{"compound": "NiGaGe", "space_group": "F-43m, cubic", "system": "wavelength: 300, thickness: 10", "method": "DFT-PBEsol", "least plasma energy over polarisations [eV]": 7.21, "ratio of the second-greatest to the greatest of the three principal plasma energies": 1, "reflectance at 300 nm [%]": 49, "plasmonic quality −ε1/ε2 at 300 nm": 0.20, "lightness L*": 82, "redness a*": -7}
{"compound": "RbMgBO3", "space_group": "P213", "method": "a calculation of effective masses (r2SCAN on HSE06's structure, without spin-orbit coupling)", "mean hole mass [mₑ]": 6.19, "density-of-states mass of the electrons [mₑ]": 0.51, "electron mass in the lightest direction [mₑ]": 0.52, "electron mass in the heaviest direction [mₑ]": 0.52, "electrons' distance to the next band at their edge [eV]": 1.85, "density-of-states mass of the holes [mₑ]": 19.61}
{"compound": "NaLaO2", "space_group": "I41/amd", "method": "r2SCAN+rVV10", "formation energy [eV/atom]": -2.92}
{"compound": "RbGeH3", "space_group": "R3m", "method": "DFT-r2SCAN", "volume [Å³/atom]": 18.2}
{"compound": "Li2IrSn", "space_group": "F-43m, cubic", "method": "DFT-r2SCAN", "phonon-limited resistivity at 300 K along the best direction in r2SCAN [μΩ cm]": 9.13, "ratio of the highest to the lowest resistivity by direction in r2SCAN": 1, "phonon-limited resistivity at 77 K by Ziman's formula in r2SCAN [μΩ cm]": 1.62, "rise of the phonon-limited resistivity with temperature at 300 K in r2SCAN [% per K]": 0.37, "Drude lifetime of the electrons at 300 K in r2SCAN [fs]": 11.7, "plasma energy in r2SCAN [eV]": 6.76}
{"compound": "SrAlSiH", "space_group": "P3m1, trigonal", "method": "DFT-HSE06", "computed band gap [eV]": 1.14, "experiment": "optical gap 0.63 eV (at an unstated temperature, by optical absorption)"}
{"compound": "ThAu2Ga2", "space_group": "I4/mmm, tetragonal", "system": "element: Au", "method": "PBEsol, harmonic", "root-mean-square displacement of Au along one axis at 298 K by PBEsol [Å]": 0.122}
{"compound": "GaBF4", "space_group": "I-42m, tetragonal", "method": "the Bethe-Salpeter equation (on r2SCAN's bands)", "binding energy of the lowest singlet exciton by the Bethe-Salpeter equation [eV]": 1.594, "height of the first bright exciton above the lowest singlet [meV]": 0.000, "total oscillator strength of the first bright exciton [per nm³]": 12.74, "best-polarised oscillator strength of the first bright exciton [per nm³]": 19.1, "height of the lowest singlet exciton above the lowest triplet [meV]": 2169.8}
{"compound": "CaZnSb", "space_group": "P63/mmc, hexagonal", "method": "DFT-r2SCAN", "formation energy [eV/atom]": -0.79}
{"compound": "YAuSi", "space_group": "P63mc, hexagonal", "method": "DFT-PBE", "volume [Å³/atom]": 20.8, "experiment": "volume 20.03 Å³/atom (diffraction)"}
{"compound": "LiSn(CN2)N", "space_group": "P3m1", "method": "DFT-HSE06", "formation energy [eV/atom]": -0.02}
{"compound": "SrPo", "space_group": "Fm-3m", "method": "r2SCAN+rVV10", "volume [Å³/atom]": 39.5, "experiment": "volume 39.23 Å³/atom (diffraction)"}
{"compound": "alpha-PbO2-type magnesium fluoride", "method": "DFT-r2SCAN", "formation energy [eV/atom]": -3.83, "experiment": "MgF2 (P42/mnm): formation enthalpy -268.4 kcal/mol (single crystal, 298.15 K, reaction calorimetry)"}
{"compound": "ordered Mg0.5Zn0.5SnO3", "space_group": "R3, rhombohedral", "method": "DFT-HSE06", "computed band gap [eV]": 3.92}
{"compound": "defect wurtzite C2HN3", "method": "DFT-r2SCAN", "largest coupling of a longitudinal thickness vibration [%]": 4.6, "largest longitudinal piezoelectric strain coefficient [pC/N]": 2.4, "largest longitudinal piezoelectric stress coefficient [C/m²]": 1.54, "largest longitudinal piezoelectric voltage coefficient [mV m/N]": 31.0, "hydrostatic piezoelectric coefficient [pC/N]": 2.1, "largest piezoelectric shear coefficient [pC/N]": 4.4}
{"compound": "RbSn2F5", "space_group": "Fmm2, orthorhombic", "method": "an independent-particle absorption spectrum (r2SCAN+rVV10, shifted to HSE06's gap)", "photon energy at which absorption reaches 1 per μm [eV]": 4.41, "electronic permittivity by independent particles": 3.24, "spread of the onset of absorption between polarisations [eV]": 0.30, "computed height of the onset of absorption above the band gap [eV]": 0.01}